Calculated properties

rutile O2Ti (space group P4_2/mnm)
functional: revPBE, Reuss's bound, as under hydrostatic pressure
incompressibility: 188 GPa
measured: bulk modulus = 210.6 GPa (rutile, 298 K, Reuss value from single-crystal elastic constants)

RuGa2 (space group Fddd)
functional: BEEF-vdW
calculated smallest direct band-gap energy Eg,dir: 0.73 eV

MoO7SeZn2 (space group P2_1)
functional: r²SCAN+D3
remark: D3 may have made this false
volume: 14 A^3/atom
measured: volume = 13.87 Å³/atom (293 K, diffraction)

antifluorite Mg2Pb
functional: PBEsol
C33: 67.5 GPa
C44: 28.3 GPa
C66: 28.3 GPa
measured: C44 = 30.9 GPa

NiSi3Y (space group Cmmm)
functional: PBE+D3
longitudinal acoustic velocity (vL): 7.24 km/s
transverse acoustic velocity: 4.37 km/s
Debye temperature (ΘD): 571 K
measured: Debye temperature = 466 K (orthorhombic Cmmm, single crystal, calorimetric, thermal relaxation calorimetry)

ferroelectric P2S6Sn2
functional: vdW-DF-cx
volume: 22 A^3/atom
measured: volume = 22.86 Å³/atom (diffraction)

zircon-type ScPO4 (space group I41/amd)
functional: r²SCAN
remark: the highest of several in any direction
LO phonon frequency at Γ: 1203 cm-1

spinel-type C4HgK2N4
functional: revTPSS
aggregate shear modulus: 3.48 GPa
isotropic modulus of elasticity E: 9.62 GPa
isotropic Poisson ratio ν: 0.384
C11: 19.5 GPa
C12: 11.0 GPa
C13: 11.0 GPa